DFT results

| Compound | Space group | Case | Method | Remark | Result | observed |
|---|---|---|---|---|---|---|
| TiN | - | on the lattice of HfN | revPBE | - | DOS within ~0.2 eV of EF 0.546 states/eV per atom; mean Fermi speed 5.777 10⁵ m/s | - |
| ThCo5 | P6/mmm | - | DFT-PBEsol | - | DOS within ~0.2 eV of EF 1.503 states/eV per atom; DOS spin polarization near EF -69.12 %; largest atomic spin magnetic moment 1.387 μB | ordered moment = 1.16 μB (for Co, magnetization) |
| cubic Mg4Ag3Au | Im-3m | -2.25% biaxial strain in the (001) plane, other dimensions held | DFT-r2SCAN | - | DOS within ~0.2 eV of EF 0.271 states/eV per atom; average in-plane stress (σxx + σyy)/2 (tensile > 0) -4.250 GPa | - |
| tetragonal SrPd2Ge2 | I4/mmm | at 8 GPa | WC | - | DOS within ~0.2 eV of EF 0.569 states/eV per atom | - |
| monoclinic LiPd2FeO4 | C2/m | +3% biaxial strain in the (010) plane | DFT-PBEsol | - | DOS within ~0.2 eV of EF 0.421 states/eV per atom; DOS spin polarization near EF -18.40 %; largest atomic spin magnetic moment 1.911 μB; strain energy per atom 20.83 meV atom⁻¹; average in-plane stress (σxx + σyy)/2 (tensile > 0) 10.49 GPa | - |
| hexagonal MgAuP | P-62m | on the lattice of MgAgP | WC | - | DOS within ~0.2 eV of EF 0.160 states/eV per atom | - |
| trigonal CuAu2In3 | P3m1 | - | DFT-r2SCAN | doubtful | DOS within ~0.2 eV of EF 0.341 states/eV per atom | - |
| WC-type NbN | - | +1% biaxial strain in the (0001) plane | DFT-r2SCAN | - | DOS within ~0.2 eV of EF 0.088 states/eV per atom; strain energy per atom 5.056 meV atom⁻¹; average in-plane stress (σxx + σyy)/2 (tensile > 0) 7.388 GPa | - |
| cubic IrO2 | Fm-3m | on the lattice of HfO2 | DFT-PBEsol | - | DOS within ~0.2 eV of EF 0.466 states/eV per atom; mean Fermi speed 4.694 10⁵ m/s; second-order elastic constant C11 423.9 GPa; second-order elastic constant C12 126.0 GPa; second-order elastic constant C44 -28.81 GPa; largest atomic spin magnetic moment 0.000 μB | - |
| CoCuSi4 | R-3m | - | DFT-PBE | - | DOS within ~0.2 eV of EF 0.274 states/eV per atom | - |
| Cu | - | - | DFT (LDA) | - | DOS within ~0.2 eV of EF 0.287 states/eV per atom; mean Fermi speed 11.18 10⁵ m/s; Hill-averaged shear modulus GH 63.82 GPa; modulus of elasticity (Hill average) 172.1 GPa; second-order elastic constant C11 232.9 GPa; second-order elastic constant C12 167.7 GPa | shear modulus = 47 GPa (298 K), Young's modulus = 130 GPa (fcc, 298 K), C11 = 168.4 GPa (single crystal, 300 K), C12 = 122 GPa (cubic, 298 K) |
| trigonal ordered Sn2.5Ge0.5C2 | P3m1 | - | DFT (LDA) | - | DOS within ~0.2 eV of EF 0.330 states/eV per atom | - |